{"formula": "ScIn₃GaN₅", "sg": "No. 160", "xc": "DFT-HSE06", "lattice constant a [Å]": 3.443, "lattice constant c [Å]": 42.14, "density [g/cm³]": 6.094, "mean distance to the nearest neighbour [Å]": 2.072}
{"formula": "MnAg₂", "sg": "No. 129", "xc": "DFT-PBEsol", "remark": "not the ground state", "density of states within about 0.2 eV of the Fermi level [states/eV per atom]": 0.454, "shear modulus (Hill average) [GPa]": 47.49, "Young's modulus (Hill average) [GPa]": 125.8, "elastic constant C11 [GPa]": 201.4, "elastic constant C12 [GPa]": 61.00, "elastic constant C13 [GPa]": 101.5}
{"formula": "MgVI₄", "sg": "No. 166", "xc": "rVV10", "lowest optical phonon at the zone centre (negative if imaginary) [cm⁻¹]": 19.21}
{"formula": "Ti6AuAs2", "sg": "P-62m", "xc": "r2SCAN+SOC", "volume [Å³ per atom]": 17}
{"formula": "HfMn₂Pt₉", "sg": "No. 164", "xc": "PET-OMat-S (machine-learned potential)", "volume [Å³ per atom]": 16}
{"formula": "Sr2ZnO2Cl2", "sg": "C2/m", "xc": "DFT (LDA)", "calculated smallest direct gap [eV]": 3.929}
{"formula": "VIr3", "sg": "Pm-3m", "case": "+3% uniaxial strain along [001]", "xc": "DFT-PBEsol", "density of states within about 0.2 eV of the Fermi level [states/eV per atom]": 0.586, "mean Fermi velocity [10⁵ m/s]": 4.609, "uniaxial stress, positive in tension [GPa]": 12.63}
{"formula": "CoSi", "sg": "Immm", "xc": "DFT-HSE06", "remark": "without LO-TO splitting", "highest zone-center phonon frequency [cm⁻¹]": 519, "lab value": "CoSi (P213): highest zone-centre phonon 420 cm⁻¹ (single crystal, infrared reflectivity)"}
{"formula": "WRu₅Al₄", "sg": "No. 123", "xc": "DFT-PBEsol", "bulk modulus [GPa]": 235}
{"formula": "MgPb₄Se₂Te₃", "sg": "No. 160", "xc": "DFT-PBEsol", "mean electron effective mass [electron masses]": 0.55}
{"formula": "MgSc₂N", "sg": "No. 166", "xc": "DFT-r2SCAN", "volume [Å³ per atom]": 18}
{"formula": "AgInC₄P₂N₂", "sg": "No. 35", "xc": "DFT-PBEsol", "formation energy [eV per atom]": 0.9}
{"formula": "ZrTi₃Te₈", "sg": "No. 166", "case": "-1.5% [11̄00] uniaxial strain", "xc": "r2SCAN+D3(BJ)", "volume [Å³ per atom]": 29}
{"formula": "RuPt2Ag", "sg": "P4/mmm", "xc": "DFT-PBEsol", "resistivity at 300 K [μΩ cm]": 13}
{"formula": "Ca₂IrCuN₂", "sg": "No. 47", "xc": "DFT-PBEsol", "lowest optical phonon at the zone centre (negative if imaginary) [cm⁻¹]": 74.74}
{"formula": "Ca₄SeS₂Te", "sg": "No. 47", "xc": "DFT-r2SCAN", "lowest optical phonon at the zone centre (negative if imaginary) [cm⁻¹]": 75.86}